[G0W0@r²SCAN (with r²SCAN's spin-orbit coupling added)] SrGa2O4 [Pnma, #62]: computed minimum direct band gap (G0W0+SOC) = 5.22 eV, computed G0W0+SOC direct–fundamental gap difference = 0.00 eV
[PBEsol ΔSCF, scaled to measurement] Sr2Si5N8 [Cc, #9]: estimated E_abs (Ce³⁺, lowest 4f→5d) = 3.07 eV
[r²SCAN+U] Y2V2Si3O12 [I4_1/acd, #142]: magnetic moment per atom = 0.00 μB/atom
[r2SCAN] Ti3ZnGa6Al2 [P4/mmm, #123]: magnetic moment per atom = 0.00 μB/atom
[r2SCAN] zinc blende PdH: magnetic moment per atom = 0.00 μB/atom
[r2SCAN] Nb3AsS6 [P6_322, #182]: E_f = -1.04 eV per atom
[r²SCAN+rVV10] Tl2LaCl5 [Pnma, #62], (211)-oriented surface (remark: perhaps lowered by a distortion): surface energy per unit area = 0.33 J/m2
[r2SCAN] Os5Pd2 [R-3m, #166], (0001)-oriented surface (remark: on (0001), with the saddle 0.04 eV below the gas): H2 dissociation barrier starting from the gas-phase molecule at the r2SCAN level = 0 eV
[r2SCAN] Mg13Al2O16 [R-3m], (10-14) surface: surface energy per unit area = 1.11 J/m2
[r²SCAN+rVV10] Ba3AlO4F [I4/mcm, #140], (101)-oriented surface (remark: about 2.0 eV less on a face of like energy): depth of the valence band maximum below the vacuum level in semilocal DFT = 4.73 eV, electron affinity χ from a semilocal functional = 0.26 eV
[DD-RSH-CAM with spin-orbit coupling] Ba3MgCdAs2Se2 [R3m, #160]: computed Eg = 1.92 eV
[r²SCAN+rVV10] CsGaTe2 [C2/c, #15], (001)-oriented surface: surface energy per unit area = 0.22 J/m2
[r2SCAN] Lu7AgGe4O20 [P-1]: E_f = -2.81 eV per atom
[r2SCAN] Cd2NbSbO7 [Ima2, #46]: computed Eg = 2.59 eV
[an optimally tuned hybrid with spin-orbit coupling] Tl6W2TeO18 [P321, #150]: computed Eg = 1.99 eV
[r²SCAN+U] Ca4V2O9 [P-1, #2]: K0 = 59 GPa
[r2SCAN] GdCd5AlSn5Sb3As9 [P1, #1], (012)-oriented surface (remark: may be polar): surface energy per unit area = 0.57 J/m2
[r2SCAN] K5NaIn2NHS5 [P1, #1]: self-trapping energy EST of a hole = 0.83 eV, depth of the hole polaron level = 1.77 eV
[r2SCAN] BiGaTeO6 [P-31c], (10-10) surface: surface energy per unit area = 0.90 J/m2
[r2SCAN] Tb2Sc2SnSiO [C2/m, #12] (remark: 4f moments left out; the magnetic order is undecided): maximum atomic magnetic moment μ_max = 0.18 μB, μ0M = 0.12 T, spin polarization ratio at the Fermi energy (absolute value) = 10 %, energy of the lowest non-ferromagnetic order relative to the ferromagnetic state = 4 meV per magnetic atom
[r2SCAN] CaGdLuO4 [Pnma, #62]: mean atomic volume = 13.5 A^3/atom
[r2SCAN] Na4TeO5 [P-1]: modulus of rigidity (G) = 45 GPa, E = 110 GPa
[r2SCAN] ScZrC [P4/nmm]: modulus of rigidity (G) = 93 GPa, E = 223 GPa
[band alignment in G0W0 (on r²SCAN's bands)] ZnSbO3F [Cm, #8], (010)-oriented surface: G₀W₀ ionisation potential (IP) = 9.59 eV, EA (G0W0, most stable surface) = 6.05 eV
[HSE06] PbGa2O4 [Ama2, #40]: computed Eg (direct) = 4.48 eV, computed Eg^SOC = 4.18 eV, density ρ = 6.40 g/cm3, decomposition energy ΔEd (compound minus competing phases) = 11 meV atom⁻¹
[r2SCAN] SrSc6Hf7N14 [R-3, #148]: E_f = -1.99 eV per atom
[r2SCAN] Be6BN4 [P3m1, #156]: E_f = -0.95 eV per atom
[r²SCAN+U] Ca2Mn2O5 [Pbam, #55]: modulus of rigidity (G) = 73 GPa, E = 182 GPa
[r²SCANh] Cu16Cd7PtSi8Te8S24 [Cm, #8]: mean atomic volume = 20.9 A^3/atom
[the study of a defect (r²SCAN, against HSE06's band edges)] CaSiN2 [I-42d], B on Si's site: defect formation energy at mid-gap under the most favorable growth conditions = 1.89 eV
[r2SCAN] AlSiCN [Pmn2_1, #31]: magnetic moment per atom = 0.00 μB/atom
[r2SCAN] CsTb3Ni8As8 [P4/mmm]: E_f = -0.74 eV per atom